compound	symmetry	case	expt.	theory	remark	result
1T-VSe2	-	-	a = 3.35, c = 6.1 Å (1T)	PBE0	-	lattice constant a 3.433 Å; c-axis lattice parameter 6.998 Å
Pt2B	P63/mmc	-	-	r2SCAN+D4	-	cell volume per atom 12.7 Å³/atom
β-GaS	-	-	a = 3.586 Å (GaS type)	PBEsol	-	lattice constant a 3.568 Å; c-axis lattice parameter 16.029 Å
beta-Cs2SO4	-	-	formation enthalpy -339.38 kcal/mol (II, single crystal)	MS2	-	formation energy -1.93 eV per atom
kosmochlor (NaCrSi2O6)	-	-	bulk modulus 134 GPa (with a fitted pressure derivative of 2.0, by high-pressure x-ray diffraction, on a single crystal)	r2SCAN+D4	-	incompressibility 135 GPa
K2EuSiSe5	P21/c	-	-	r2SCAN+D4	-	spin moment of europium 6.84 Bohr magnetons
Fe2Ge3	P-4c2	-	a = 5.599, c = 8.953 Å (single crystal, 298 K, single-crystal X-ray diffraction)	vdW-DF3-opt2	-	lattice constant a 5.504 Å; c-axis lattice parameter 8.939 Å
calcium ferrite-type SrIn2O4	-	-	a = 9.809, b = 3.265, c = 11.449 Å (diffraction, on the paper's own axes)	revPBE+D3	-	lattice constant a 9.881 Å; unit-cell edge length b 3.298 Å; c-axis lattice parameter 11.584 Å
Tl2TeBr6	P4/mnc	-	a = 7.468 Å (X-ray powder diffraction)	PBEsol	-	lattice constant a 7.237 Å; c-axis lattice parameter 10.988 Å
CsSnI3	Pnma	-	volume 43.59 Å³/atom (300 K, diffraction)	PBE0	it relaxed far from the starting structure	cell volume per atom 47.7 Å³/atom
C14 HfMn2	-	-	volume 14.79 Å³/atom (diffraction)	vdW-DF-cx	-	cell volume per atom 13.6 Å³/atom
K2Si2O5	Cc	-	-	r2SCAN+rVV10	-	calculated smallest direct band-gap energy E_g,dir 5.07 eV
SmCrO3	Pnma	-	SmCrO3 (Pm-3m): volume 11.50 Å³/atom (diffraction)	revPBE+D3	-	cell volume per atom 11.3 Å³/atom
CsBi4Te6	C2/m	geometry from r2SCAN plus rVV10 nonlocal correlation	band gap 0.1 eV (approximate value)	G0W0@HSE06	-	calculated VBM–CBM gap 0.79 eV
CrF3	R-3c	-	-	HSE06+D3	D3 may have made this false	calculated smallest direct band-gap energy E_g,dir 5.29 eV
hedenbergite (CaFeSi2O6)	-	-	-	HSE06+D3	-	C33 267 GPa; C44 68.8 GPa; C66 38.1 GPa